{"formula": "rocksalt RbF", "experiment": "shear modulus = 12.7 GPa (single crystal, Voigt-Reuss-Hill average of single-crystal constants), Young's modulus = 33.35 GPa (NaCl structure, polycrystal, 298 K, Voigt-Reuss-Hill average of single-crystal constants, from single-crystal elastic constants), Poisson's ratio = 0.299 (rock salt, 295 K, Hill average of single-crystal constants, ultrasonic pulse), C11 = 55.3 GPa (295 K), C12 = 12.55 GPa (NaCl structure, single crystal, adiabatic, extrapolated to 0 K)", "xc": "BLYP", "isotropic shear modulus [GPa]": 13.0, "isotropic modulus of elasticity E [GPa]": 32.9, "Poisson coefficient ν in the isotropic approximation": 0.265, "elastic stiffness constant C11 [GPa]": 45.5, "elastic stiffness constant C12 [GPa]": 12.2, "elastic stiffness constant C13 [GPa]": 12.2}
{"formula": "L12 Mn₃Ir", "sg": "Pm-3m", "experiment": "a = 3.794 Å (γ', ordered Cu3Au type)", "xc": "BEEF-vdW", "lattice parameter along the a axis [Å]": 3.719}
{"formula": "pyrite-type MnTe2", "sg": "Pa-3", "experiment": "a = 6.94 Å (cP12)", "xc": "PBE0", "lattice parameter along the a axis [Å]": 6.990}
{"formula": "CuF", "sg": "F-43m", "xc": "r2SCANh", "magnetic moment per atom [μ_B/atom]": 0.0}
{"formula": "α-MnAs", "sg": "P63/mmc", "experiment": "saturation moment per atom = 1.7 μB (NiAs type)", "xc": "GGA-PBEsol", "remark": "in its own antiferromagnetic order", "magnetic moment per atom [μ_B/atom]": 0.0}
{"formula": "Ag", "experiment": "C44 = 46.1 GPa", "xc": "vdW-DF3-opt2", "elastic stiffness constant C33 [GPa]": 128, "elastic stiffness constant C44 [GPa]": 47.1, "elastic stiffness constant C66 [GPa]": 47.1}
{"formula": "cubic SiB₆", "xc": "rev-vdW-DF2", "remark": "from a calculation that gave no moduli", "elastic stiffness constant C11 [GPa]": 406, "elastic stiffness constant C12 [GPa]": 24.0, "elastic stiffness constant C13 [GPa]": 24.0, "elastic stiffness constant C33 [GPa]": 406, "elastic stiffness constant C44 [GPa]": -8.4, "elastic stiffness constant C66 [GPa]": -8.4}
{"formula": "NaCl-type KI", "experiment": "longitudinal speed of sound = 2.54 km/s (rock salt, single crystal, 298 K, Hill average of single-crystal constants, ultrasonic pulse), transverse speed of sound = 1.371 km/s (NaCl structure, polycrystal, derived from elastic constants and density, VRH average), Debye temperature = 132 K (rocksalt, calorimetric, low-temperature limit)", "xc": "vdW-DF2", "longitudinal velocity of sound [km/s]": 2.70, "transverse sound velocity [km/s]": 1.49, "T_Debye [K]": 132}
{"formula": "antifluorite Na2S", "sg": "Fm-3m", "experiment": "a = 6.53 Å (fluorite, X-ray diffraction)", "xc": "revPBE+D3", "lattice parameter along the a axis [Å]": 6.419}
{"formula": "CrB-type ScSi", "xc": "RPBE", "formation energy from the elements [eV per atom]": -0.8}
{"formula": "InSb", "experiment": "zone-centre TO phonon = 185 cm⁻¹ (zincblende, k = 0)", "xc": "GGA-PBEsol", "TO phonon frequency at Γ [1/cm]": 173}
{"formula": "zircon TbVO₄", "experiment": "bulk modulus = 122 GPa (zircon, powder, 300 K, high-pressure synchrotron XRD)", "xc": "r2SCAN, Reuss's bound at 300 K", "incompressibility [GPa]": 136}
{"formula": "Th7Rh3", "sg": "P63mc", "experiment": "volume = 27.40 Å³/atom (diffraction)", "xc": "PET-OMATPES (a learned potential that was trained on r2SCAN), at its own relaxed structure and not DFT's", "volume per atom [A^3/atom]": 27}
{"formula": "AgIO₃", "sg": "Pca2₁", "case": "geometry optimized at the r²SCAN+rVV10 level", "experiment": "band gap = 3.4 eV (approximate value)", "xc": "DD-r2SCANH with spin-orbit coupling", "computed Eg [eV]": 4.5}
{"formula": "RbSn2Br5", "sg": "I4/mcm", "xc": "LAK", "volume per atom [A^3/atom]": 35}
{"formula": "B20 OsSi", "experiment": "band gap = 0.34 eV (cubic)", "xc": "r2SCAN+D4", "computed direct gap Eg^dir [eV]": 0.67}
{"formula": "CsCl-type CsBr", "sg": "Pm-3m", "experiment": "static permittivity = 6.51 (298 K, at 1 MHz)", "xc": "PBE0", "static dielectric constant κ": 8}
{"formula": "triclinic CuWO₄", "experiment": "ordered moment = 0.67 μB (for Cu)", "xc": "AM05", "Cu spin magnetic moment ms [Bohr magnetons]": 0.51}
{"formula": "chalcopyrite CuInSe₂", "sg": "I-42d", "experiment": "a = 5.76 Å", "xc": "PBE+D3", "lattice parameter along the a axis [Å]": 5.788, "c lattice constant [Å]": 11.652}
{"formula": "half-Heusler LuPtBi", "sg": "F-43m", "experiment": "Debye temperature = 190 K (cubic half-Heusler, calorimetric, specific heat)", "xc": "vdW-DF-cx", "longitudinal velocity of sound [km/s]": 3.47, "transverse sound velocity [km/s]": 1.81, "T_Debye [K]": 209}
{"formula": "BaZnOS", "sg": "Cmcm", "case": "with r2SCAN cell and atomic positions", "experiment": "band gap = 3.9 eV (powder, diffuse reflectance)", "xc": "G0W0@r2SCAN", "computed Eg [eV]": 4.0}
{"formula": "fluorite-type SrCl₂", "sg": "Fm-3m", "experiment": "formation enthalpy = -2.862 eV/atom (298 K)", "xc": "PET-OMATPES (a learned potential that was trained on r2SCAN), at its own relaxed structure and not DFT's", "formation energy from the elements [eV per atom]": -2.8}
{"formula": "La₃Si₂", "sg": "P4/mbm", "experiment": "a = 7.87, c = 4.5 Å", "xc": "revPBE", "lattice parameter along the a axis [Å]": 7.979, "c lattice constant [Å]": 4.478}
{"formula": "alpha-Sm", "sg": "R-3m", "xc": "optB88-vdW", "remark": "4f moments left out", "magnetic moment per atom [μ_B/atom]": 0.0}